Calculated properties

* Zr2Pt2GaBi (I-42d): PBEsol θ_D from the mean sound velocity 273.8 K
* ZnRu4Hf3 (R-3m, rhombohedral), biaxial ε_∥ = +2%, (0001) plane: AM05 average DOS within approximately ±0.2 eV of the Fermi level 0.497 states/eV per atom
* MnCu2Cl4 (I-4, tetragonal): sX-LDA effective mass of electrons 0.36 mₑ
* ordered AlTe0.5Se0.5 (P3m1, trigonal): HSE06+D3 volume per atom 28.4 Å^3/atom
* Li2CaSiTe4 (I-42m, tetragonal): PET-OMat-S (machine-learned potential) G_H 9.36 GPa, Young's modulus (Voigt–Reuss–Hill average) 25.00 GPa, C11 40.01 GPa, C12 12.37 GPa, C13 22.31 GPa, C33 34.45 GPa
* Ta2TiWCo8 (P-4m2), at 4 GPa: PBEsol reflectivity at 589 nm 63.23 %, real part of the complex refractive index at 589 nm 2.727, optical extinction coefficient at a wavelength of 589 nm 3.972, real part of the complex refractive index at 193 nm 1.246, optical extinction coefficient at a wavelength of 193 nm 2.525
* Ba2CuFeO3S (P4/nmm): HSE06 largest single-site spin moment (m_max) 4.132 Bohr magnetons
* SnBePSb (Cc, monoclinic): vdW-DF2 volume per atom 25.8 Å^3/atom
* Pb3MgSe2Te2 (Cmmm, orthorhombic): PBEsol volume per atom 29.1 Å^3/atom
* ordered Zr0.75Ti0.25Pd3 (P-3m1, trigonal): HSE06 calculated bandgap 0.00 eV
* ordered Mg0.125Hg0.875Te (I-42m, tetragonal): TM (remark: doubtful: it includes the strain energy of another functional's geometry) enthalpy of formation -0.16 eV/atom
* IrGe (Pnma, orthorhombic): PBEsol volume per atom 15.4 Å^3/atom [experiment: volume = 15.37 Å³/atom (diffraction)]
* InRuZrSc (P4mm, tetragonal): AM05 volume per atom 19.0 Å^3/atom
* Co2S (Cmcm), +1.5% shear strain between [001] and [100]: r²SCAN+D3(BJ) average DOS within approximately ±0.2 eV of the Fermi level 0.854 states/eV per atom, energy relative to the unstrained structure 1.244 meV/atom, τ 1.941 GPa
* Mo2Ta3Nb4 (P-3m1, trigonal), at a pressure of 4 GPa: r²SCAN volume per atom 17.1 Å^3/atom
* Sn2Cu2Y (P4/nmm, tetragonal), biaxial ε_∥ = -1%, (001) plane: HSE12s calculated bandgap 0.00 eV